{"formula": "tetragonal Ca1 Ge2 Pd1 Rh1", "sg": "I4̄m2, tetragonal", "xc": "DFT-HSE06", "formation energy [eV/atom]": -0.83}
{"formula": "triclinic Au2 Mo2 O7", "sg": "P1̄, triclinic", "xc": "DFT-PBEsol", "density [g/cm³]": 6.966, "lattice constant a [Å]": 6.365, "mean distance from the Au site to its first shell of neighbours [Å]": 2.498}
{"formula": "orthorhombic Co5 Cu2", "sg": "Immm, orthorhombic", "xc": "DFT-r2SCAN", "lattice constant a [Å]": 2.464, "lattice constant b [Å]": 3.599, "lattice constant c [Å]": 17.34, "density [g/cm³]": 9.112, "mean distance to the nearest neighbour [Å]": 2.457}
{"formula": "orthorhombic Co1 Ge2", "sg": "Cmce, orthorhombic", "case": "+2% uniaxial deformation along [100]", "xc": "DFT-PBEsol", "volume [Å³/atom]": 14.2}
{"formula": "Ge3Si4C3", "sg": "R3m", "xc": "PET-OMat-S (machine-learned potential)", "volume [Å³/atom]": 15.2}
{"formula": "trigonal Mo4 Se8 Te2 Ti1", "sg": "P3m1, trigonal", "xc": "r²SCAN+rVV10", "density of states within about 0.4 eV of the Fermi level [states/eV per atom]": 0.466}
{"formula": "orthorhombic Hf3 Rh5", "sg": "Pbam, orthorhombic", "xc": "DFT-HSE06", "elastic Debye temperature [K]": 306.4}
{"formula": "tetragonal B1 In4 P5", "sg": "I4̄m2, tetragonal", "xc": "DFT-PBEsol", "volume [Å³/atom]": 22.2}
{"formula": "cubic Co1 Mo15", "sg": "Pm3̄m, cubic", "case": "-0.75% uniaxial deformation along [111]", "xc": "DFT-PBEsol", "volume [Å³/atom]": 15.0}
{"formula": "Li4Zn3", "sg": "P6/mmm", "xc": "DFT-r2SCAN", "formation energy [eV/atom]": -0.17}
{"formula": "tetragonal In3 Ru1", "sg": "P4₂/mnm, tetragonal", "xc": "rSCAN", "remark": "doubtful: it includes the strain energy of another functional's geometry", "formation energy [eV/atom]": -0.23}
{"formula": "monoclinic F12 Fe1 Mn3 Sn2", "sg": "C2, monoclinic", "xc": "rev-vdW-DF2+U", "largest spin moment on one atom [μB]": 4.683}
{"formula": "rhombohedral Al2 Se1 Si1", "sg": "R3̄m, rhombohedral", "xc": "DFT-r2SCAN", "density [g/cm³]": 3.624, "mean distance to the nearest neighbour [Å]": 2.605, "lattice constant a [Å]": 3.667, "lattice constant c [Å]": 19.01, "mean distance from the Al site to its 6 nearest neighbours [Å]": 2.646}
{"formula": "orthorhombic Mg2 O4 Ti1", "sg": "Imma, orthorhombic", "case": "under 8 GPa", "xc": "DFT-HSE06", "theoretical smallest direct gap [eV]": 5.226}
{"formula": "tetragonal Ga1 In3 Sb4", "sg": "I4̄2m, tetragonal", "case": "+1% uniaxial deformation along [110]", "xc": "DFT-r2SCAN", "energy relative to the unstrained cell [meV/atom]": 0.638, "uniaxial stress, positive in tension [GPa]": 0.600}
{"formula": "tetragonal perovskite SrSnO₃", "case": "ε_biax = -1.5% in the (001) plane", "xc": "SevenNet-0 (machine-learned potential)", "volume [Å³/atom]": 13.5, "experimental value": "unstrained SrSnO3 (Pnma): volume = 13.07 Å³/atom (diffraction)"}
{"formula": "tetragonal Cr1 N4 Ti4", "sg": "I4/m, tetragonal", "xc": "DFT-HSE06", "remark": "doubtful", "volume [Å³/atom]": 10.3}
{"formula": "trigonal Li1 Mo1 O4 Rb1", "sg": "P31c, trigonal", "case": "ε_biax = +0.5% in the (0001) plane", "xc": "DFT-HSE06", "theoretical smallest direct gap [eV]": 6.266, "energy relative to the unstrained cell [meV/atom]": 0.009, "mean in-plane stress, positive in tension [GPa]": 0.222}
{"formula": "tetragonal Ni5 Pt4", "sg": "I4/mmm, tetragonal", "case": "(001) in-plane biaxial strain of +1.6%, no out-of-plane cell relaxation", "xc": "DFT-PBEsol", "density of states within about 0.2 eV of the Fermi level [states/eV per atom]": 1.688, "spin polarisation near the Fermi level [%]": -56.12, "largest spin moment on one atom [μB]": 0.782, "mean in-plane stress, positive in tension [GPa]": 7.726}
{"formula": "Ca5Bi2O2", "sg": "P4/mmm", "xc": "MS2", "theoretical band gap [eV]": 0.70}
{"formula": "orthorhombic Ge1 Hg1 Li2 S2 Se2", "sg": "Fmm2, orthorhombic", "case": "ε_biax = -2% in the (001) plane", "xc": "DFT-r2SCAN", "volume [Å³/atom]": 22.6}
{"formula": "cation-ordered rock-salt Li₃NbO₄", "xc": "DFT-PBEsol", "theoretical smallest direct gap [eV]": 3.970}
{"formula": "LaFe2CoC", "sg": "P4/mmm", "xc": "r²SCAN+rVV10", "volume [Å³/atom]": 13.8}
{"formula": "tetragonal Ba1 O9 Sr2 Ti3", "sg": "P4/mmm, tetragonal", "case": "(100) in-plane biaxial strain of +1%, no out-of-plane cell relaxation", "xc": "DFT-r2SCAN", "theoretical band gap [eV]": 2.16}
{"formula": "trigonal Al5 As3 In1 P3", "sg": "P3m1, trigonal", "xc": "DFT-PBEsol", "volume [Å³/atom]": 22.4}
{"formula": "trigonal Mo1 S2 Se2 Ti1", "sg": "P3m1, trigonal", "case": "-1.5% uniaxial deformation along [112̄0]", "xc": "r²SCAN+D3(BJ)", "density of states within about 0.2 eV of the Fermi level [states/eV per atom]": 0.225, "energy relative to the unstrained cell [meV/atom]": 2.081, "uniaxial stress, positive in tension [GPa]": -2.369}
{"formula": "tetragonal C1 In1 Sc2 Y1", "sg": "P4/mmm, tetragonal", "xc": "DFT-HSE06", "bulk modulus [GPa]": 97}
{"formula": "GaAlPAs", "sg": "Pmm2", "case": "+1.5% biaxial strain in the (100) plane", "xc": "DFT-PBEsol", "theoretical band gap [eV]": 1.00}
{"formula": "orthorhombic Rh1 Ti3", "sg": "Cmcm, orthorhombic", "xc": "DFT (LDA)", "volume [Å³/atom]": 14.7}
{"formula": "cubic Ir7 Si6 Y4", "sg": "Im3̄m, cubic", "xc": "DFT-HSE06", "theoretical band gap [eV]": 0.00}
{"formula": "hexagonal Cr1 N4 V2 W1", "sg": "P6̄m2, hexagonal", "case": "-1.5% uniaxial deformation along [0001]", "xc": "DFT-PBEsol", "density of states within about 0.2 eV of the Fermi level [states/eV per atom]": 0.522, "energy relative to the unstrained cell [meV/atom]": 5.207, "uniaxial stress, positive in tension [GPa]": -12.45}
{"formula": "TiSiC2", "sg": "P63mc", "case": "-0.75% uniaxial strain along [11-20]", "xc": "DFT-r2SCAN", "mean transverse strain [%]": 0.168}